Calculated properties

Task: estimate the TPSSh result for B20 ruthenium monosilicide (-0.5% uniaxial strain along [110]).
Answer: computed E_g (direct) 0.794 eV
In experiments on unstrained RuSi (P213), the band gap is 0.26 eV (electrical transport).

Task: estimate the rVV10 result for Na2Pb2S3 (C2/m).
Answer: computed E_g (direct) 1.206 eV

Task: estimate the N12-SX result for Ca2TeF2 (No. 139) (on the lattice of Sr2TeF2).
Answer: computed E_g (direct) 2.863 eV

Q: What does HSE give for CdZnS2 (No. 160) (+3% shear strain between [0001] and [11-20])?
A: The computed E_g (direct) is 2.369 eV, the strain energy per atom is 1.296 meV/atom and the shearing stress is 0.611 GPa.

Q: What does CAM-B3LYP give for RbScO2 (No. 194)?
A: The computed E_g (direct) is 8.771 eV.

Q: What does LDA give for CsKH2Br4 (No. 97) (on the lattice of CsKH2Cl4)?
A: The computed E_g (direct) is 4.375 eV.

Task: estimate the mBEEF result for AgAlO2 (Pna21) (+4.5% uniaxial strain along [001], other dimensions held).
Answer: computed E_g (direct) 1.575 eV

Q: What does GW (G₀W₀@r2SCAN) give for Al2CS (No. 115) (at 3 GPa)?
A: The computed E_g (direct) is 2.487 eV.

Task: estimate the HSE result for Cs2RbInI4 (No. 10).
Answer: computed E_g (direct) 3.785 eV

Task: estimate the GW (G₀W₀@HSE06) result for Sc3In2GaN6 (P3m1).
Answer: computed E_g (direct) 2.493 eV

Task: estimate the r²SCAN result for CdSb2 (P43212).
Answer: computed E_g (direct) 0.863 eV

Q: What does HISS+SOC give for Pb5CdSe6 (No. 12)?
A: The computed E_g (direct) is 0.794 eV.

Task: estimate the HSE06+D3(BJ) result for HgGaI4 (P-1).
Answer: computed E_g (direct) 2.922 eV, G_VRH 7.88 GPa, Young's modulus (Voigt–Reuss–Hill average) 19.73 GPa and Poisson's ratio (Hill) 0.252

Q: What does HSE give for MgO (magnesium oxide) (No. 225) (+1.5% shear strain between [001] and [110])?
A: The computed E_g (direct) is 6.484 eV.
Measurements on unstrained MgO (Fm-3m) find a band gap of 7.8 eV (direct).

Task: estimate the LDA+SOC result for γ′-gallium selenide (No. 166) (at 3 GPa).
Answer: computed E_g (direct) 0.621 eV
As measured, GaSe (ε, P-6m2) at ambient pressure has a smallest direct gap of 2.03 eV (single crystal, 300 K, from excitonic lineshape fit to absorption edge, E perpendicular to c, optical absorption).

Task: estimate the r²SCAN result for SrCuTeF (No. 129) (+2.4% uniaxial strain along [100]).
Answer: computed E_g (direct) 1.644 eV